Simulation summary

Task: estimate the DFT-PBE result for HfZrO4 (Cmmm).
Answer: calculated minimum direct band gap 3.626 eV

Task: estimate the DFT-PBE result for high quartz (SiO₂) (+1.6% biaxial strain in the (11-20) plane).
Answer: calculated bandgap 5.40 eV
As measured, unstrained SiO2 (α-quartz, P3121) has a band gap of 8.9 eV.

Task: estimate the GFN1-xTB (tight binding) result for monoclinic W₂MoS₅Se (Cm) (+1% uniaxial strain along [010]).
Answer: hole conductivity effective mass (directional harmonic mean) 1.031 mₑ

Task: estimate the GW (G0W0 from PBE) result for trigonal Ga₄Se₃S (P3m1).
Answer: calculated minimum direct band gap 1.851 eV

Task: estimate the Stillinger-Weber (force field) result for rhombohedral HgZnSeTe (R3m) (remark: without LO-TO splitting).
Answer: highest phonon wavenumber at q = 0 (without LO–TO splitting) 291 1/cm

Q: What does DFT-r2SCAN give for ZnCd3Se4 (P-43m)?
A: The average volume per atom is 27.2 A^3/atom.

Task: estimate the DFT-PBEsol result for orthorhombic MgSiO₃ (Imm2).
Answer: conduction-band effective mass 0.37 mₑ

Task: estimate the DFT-r2SCAN result for monoclinic MgSc₂GeO₆ (P2₁/c) (at 15 GPa).
Answer: lowest zone-center optical phonon frequency (negative if imaginary) 121.7 1/cm, mean high-frequency relative permittivity 4.211 and long-wavelength refractive index n_∞ averaged over polarisation directions 2.052

Q: What does PBE0@PBE give for monoclinic SiGe (C2/c)?
A: The calculated minimum direct band gap is 1.854 eV.

Task: estimate the TPSS result for tetragonal La₂ZnMo₃O₁₀ (I4̄m2) (on the lattice of La2ZnTi3O10).
Answer: electronic DOS in a window of about ±0.4 eV centered on the Fermi energy 0.485 states/eV per atom

Q: What does PBE+D3(BJ) give for monoclinic K₂PbSnO₃ (C2) (+1% biaxial strain in the (001) plane)?
A: The average volume per atom is 21.7 A^3/atom.

Q: What does MACE-MPA-0 (machine-learned potential) give for tetragonal ScAlN₂ (I4₁/amd)?
A: The average volume per atom is 10.0 A^3/atom.

Q: What does PET-MAD-S 1.6 (machine-learned potential) give for ScAl3N4 (Pm-3m) (+2% uniaxial strain along [110]) (remark: without LO-TO splitting)?
A: The highest phonon wavenumber at q = 0 (without LO–TO splitting) is 739 1/cm.

Task: estimate the DFT-PBEsol result for orthorhombic HfZr₃O₈ (Amm2) (+0.5% biaxial strain in the (010) plane).
Answer: average volume per atom 11.1 A^3/atom

Q: What does GW (G0W0 from PBE) give for monoclinic KNaH₂Te₂ (Pm) (+2.4% uniaxial strain along [010])?
A: The calculated minimum direct band gap is 3.739 eV.

Task: estimate the DFT (LDA) result for rhombohedral PbTiO₃ (R3m).
Answer: average volume per atom 12.0 A^3/atom
Experiment gives PbTiO3 (P4mm) a volume of 12.63 Å³/atom (diffraction).